{"formula": "beta-tridymite SiO2", "case": "+2.4% isotropic strain within the (0001) plane", "experiment": "unstrained SiO2 (P63/mmc): volume = 15.23 Å³/atom (diffraction)", "xc": "Vashishta (force field)", "cell volume per atom [Å3/atom]": 17.8}
{"formula": "tetragonal cadmium zinc titanium selenide CdZnTiSe4", "sg": "I-4", "case": "+3% biaxial (001) strain at constant perpendicular cell length", "xc": "PBEsol", "remark": "doubtful", "me* [m₀]": 0.80}
{"formula": "cassiterite (SnO2)", "case": "+3.6% shear deformation between [001] and [100]", "xc": "LDA", "frequency of the lowest Γ-point optical mode (negative values denote imaginary frequencies) [1/cm]": 98.61}
{"formula": "wurtzite ZnS", "case": "uniaxial [0001] strain of +1%", "xc": "PBEsol", "energy relative to the unstrained structure [meV per atom]": 0.545, "uniaxial stress (+ tensile, − compressive) [GPa]": 1.245}
{"formula": "InPS4", "sg": "I-4", "case": "+2% uniaxial strain along [100]", "xc": "LDA", "me* [m₀]": 0.42}
{"formula": "orthorhombic strontium hafnium molybdenum phosphide SrHfMo2P6", "sg": "Pma2", "case": "+1.5% isotropic strain within the (001) plane", "xc": "PET-OMAD-S (machine-learned potential)", "energy relative to the unstrained structure [meV per atom]": 5.261, "mean biaxial stress (tension positive) [GPa]": 3.210}
{"formula": "cubic CaVO3", "sg": "Pm-3m", "xc": "PET-OMat-S (machine-learned potential)", "cell volume per atom [Å3/atom]": 11.4}
{"formula": "orthorhombic InCuSn2 intermetallic", "sg": "Pmma", "xc": "RPBE", "DOS within ~0.2 eV of EF [states/eV per atom]": 0.433}